Computed values

Q: What does DFT (LDA) give for Pb2HfZrO6 (Fm-3m) (remark: doubtful)?
A: The mh* (harmonic average over directions) is 1.638 m₀.

Q: What does GLLB-SC give for ScGaN2 (C2/m) (remark: doubtful)?
A: The mh* (harmonic average over directions) is 0.492 m₀.

Q: What does rev-vdW-DF2 give for Ga5P2AsSb2 (Cm) (remark: doubtful: the gap is so narrow that the bands may be inverted)?
A: The mh* (harmonic average over directions) is 0.061 m₀.

Task: estimate the DFT-PBE result for HfTiO4 (R-3m).
Answer: mh* (harmonic average over directions) 0.651 m₀

Q: What does DFT-PBEsol give for Bi2FeAlO6 (R-3) (-2% biaxial strain in the (0001) plane) (remark: doubtful)?
A: The mh* (harmonic average over directions) is 3.167 m₀.

Q: What does DFT-PBEsol give for Cu8O2SeS (F-43m) (-3% biaxial strain in the (001) plane)?
A: The mh* (harmonic average over directions) is 0.371 m₀, the strain energy is 1.790 meV per atom and the avg. in-plane stress (+ = tension) is -0.497 GPa.

When unstrained CaMg2Bi2 (P-3m1) is measured, the hole mass is 0.46 m_e (single crystal, density-of-states mass from room-temperature Seebeck and Hall data).
Task: estimate the r2SCAN+D3(BJ) result for CaMg2Bi2 (P-3m1) (uniaxial strain ∥ [0001]: +1.5%).
Answer: mh* (harmonic average over directions) 0.156 m₀, strain energy 1.158 meV per atom and uniaxial stress (tension positive) 0.932 GPa

Q: What does r2SCAN+D3(BJ)-ATM give for In3GaSe4 (Cm)?
A: The mh* (harmonic average over directions) is 0.247 m₀.

Task: estimate the DFT-PBE result for ordered Ge0.25Si0.75 (P3m1) ((0001) plane strained biaxially by +2.4%).
Answer: mh* (harmonic average over directions) 0.167 m₀, strain energy 14.97 meV per atom and avg. in-plane stress (+ = tension) 4.504 GPa

Task: estimate the DFT-PBE result for Cu2AlGaO4 (P-3m1) ((10-10) plane strained biaxially by -1.6%) (remark: doubtful).
Answer: mh* (harmonic average over directions) 3.382 m₀

Q: What does r2SCAN+D3(BJ) give for ordered AlSe0.5S0.5 (P-6m2)?
A: The mh* (harmonic average over directions) is 0.536 m₀.

Task: estimate the MS2 result for cubic CaHfO3 (remark: doubtful).
Answer: mh* (harmonic average over directions) 1.279 m₀

Task: estimate the BLYP result for MgCd2ZnS4 (P3m1) (uniaxial strain ∥ [1-100]: +1%).
Answer: mh* (harmonic average over directions) 0.496 m₀

Task: estimate the PBE+D3 result for Cs2LiBiBr6 (Fm-3m) (-0.5% uniaxial strain along [111]) (remark: doubtful).
Answer: mh* (harmonic average over directions) 1.165 m₀

Q: What does DFT (LDA) give for Cd2HgCl6 (Immm) (remark: doubtful)?
A: The mh* (harmonic average over directions) is 1.082 m₀.

Task: estimate the GLLB-SC result for ordered In0.25Al0.75N (Pm) ((001) plane strained biaxially by +4.5%).
Answer: mh* (harmonic average over directions) 3.398 m₀

Task: estimate the PW91 result for ordered SnS1.75Se0.25 (R3m) ((0001) plane strained biaxially by +2.4%) (remark: doubtful).
Answer: mh* (harmonic average over directions) 0.794 m₀

Measurements on unstrained SiC (4H, P63mc) find a hole mass of 1 m_e (300 K).
Q: What does DFT-PBE give for 2H-SiC (P6_3mc) ((10-10) plane strained biaxially by +1.2%)?
A: The mh* (harmonic average over directions) is 0.670 m₀.

Task: estimate the DFT-PBEsol result for Li7TaO6 (R3).
Answer: mh* (harmonic average over directions) 1.138 m₀

Q: What does LDA+U give for LiBaLuTeO6 (F-43m)?
A: The mh* (harmonic average over directions) is 1.002 m₀.

Q: What does DFT-PBEsol give for SnSi4C5 (P3m1) (+3% uniaxial strain along [11-20])?
A: The mh* (harmonic average over directions) is 0.594 m₀, the strain energy is 11.66 meV per atom and the uniaxial stress (tension positive) is 10.76 GPa.

Task: estimate the DFT-PBEsol result for Mg2SnSiO6 (R3) (uniaxial strain ∥ [0001]: -3%) (remark: doubtful).
Answer: mh* (harmonic average over directions) 2.224 m₀

Task: estimate the DFT-PBEsol result for LaFe3B4O12 (R32) ((0001) plane strained biaxially by +0.75%) (remark: not the ground state; doubtful).
Answer: mh* (harmonic average over directions) 2.784 m₀

Task: estimate the DFT (LDA) result for double perovskite MgLa2TiO6 (under +0.75% shear between [010] and [100]) (remark: doubtful).
Answer: mh* (harmonic average over directions) 1.151 m₀

Q: What does DFT-PBE give for Al4P3N (P-43m)?
A: The mh* (harmonic average over directions) is 0.409 m₀, the VRH shear modulus G is 57.70 GPa, the aggregate Young's modulus Y (VRH) is 144.6 GPa, the elastic modulus C11 is 150.6 GPa and the elastic modulus C12 is 70.83 GPa.

Q: What does DFT-PBEsol give for YLuO3 (P-3m1) (on the lattice of LaLuO3)?
A: The mh* (harmonic average over directions) is 0.934 m₀.

Task: estimate the WC result for ScYAlN3 (P3m1) (remark: doubtful: the gap is so narrow that the bands may be inverted).
Answer: mh* (harmonic average over directions) 0.423 m₀

Q: What does DFT-PBEsol give for SrCaPt3O8 (R3m) (uniaxial strain ∥ [11-20]: -2.4%)?
A: The mh* (harmonic average over directions) is 2.676 m₀.

Q: What does DFT-PBE give for cerussite (PbCO3) (Pnma) ((001) plane strained biaxially by -1%) (remark: doubtful)?
A: The mh* (harmonic average over directions) is 2.945 m₀.

As measured, unstrained TiO2 (anatase, I41/amd) has a hole mass of 0.8 m_e (298 K).
Task: estimate the GFN1-xTB (tight binding) result for TiO2 (P6_222) ((10-10) plane strained biaxially by +1%).
Answer: mh* (harmonic average over directions) 2.662 m₀, strain energy 0.869 meV per atom and avg. in-plane stress (+ = tension) 0.815 GPa

Task: estimate the r2SCAN+rVV10 result for InB7N8 (Cmm2) (at 4 GPa) (remark: doubtful).
Answer: mh* (harmonic average over directions) 0.692 m₀

Q: What does DFT-r2SCAN give for InGa3Al2N6 (Cm) (uniaxial [010] strain of +2%, laterally clamped)?
A: The mh* (harmonic average over directions) is 0.533 m₀, the strain energy is 4.827 meV per atom and the uniaxial stress (tension positive) is 6.508 GPa.